Calculated properties

Within r2SCAN+rVV10, 2H-NbS2 in P63/mmc is found to have a cell volume per atom of 19.9 Å^3/atom. Within r2SCAN, Nd2SbO2 in I4/mmm is found to have a cell volume per atom of 21.9 Å^3/atom. Na2AuSb in Cmcm was studied in r2SCAN, where its cell volume per atom equals 25.5 Å^3/atom. As measured, it has a volume of 25.62 Å³/atom (diffraction). Within HSE06, Y3InN2 in P63/mmc is found to have a cell volume per atom of 18.9 Å^3/atom. Within r2SCAN+rVV10, Sc4SbS3 in R-3m is found to have a cell volume per atom of 19.2 Å^3/atom. Within r2SCAN+rVV10, Zr5CuSn3 in P63/mcm is found to have a cell volume per atom of 20.9 Å^3/atom. NaOCN in R3m was studied in r2SCAN, where its cell volume per atom equals 13.9 Å^3/atom. As measured, NaOCN (R3m) has a volume of 13.93 Å³/atom (diffraction). Within r2SCAN, Zn11Sr in I41/amd is found to have a cell volume per atom of 15.9 Å^3/atom. In the lab, Zn11Sr (I41/amd) shows a volume of 16.61 Å³/atom (298 K, diffraction). Within r2SCAN, cubic perovskite Rh3ScB is found to have a cell volume per atom of 13.7 Å^3/atom. Experimentally, it has a volume of 13.56 Å³/atom (diffraction). WNi2ZnO6 in R3 was studied in r2SCAN, where its cell volume per atom equals 10.4 Å^3/atom. NbO5As in P4/n was studied in r2SCAN+rVV10, where its cell volume per atom equals 12.3 Å^3/atom. Ga8Be15Cu8BTe32 in P-4 was studied in HSEsol, where its cell volume per atom equals 24.3 Å^3/atom.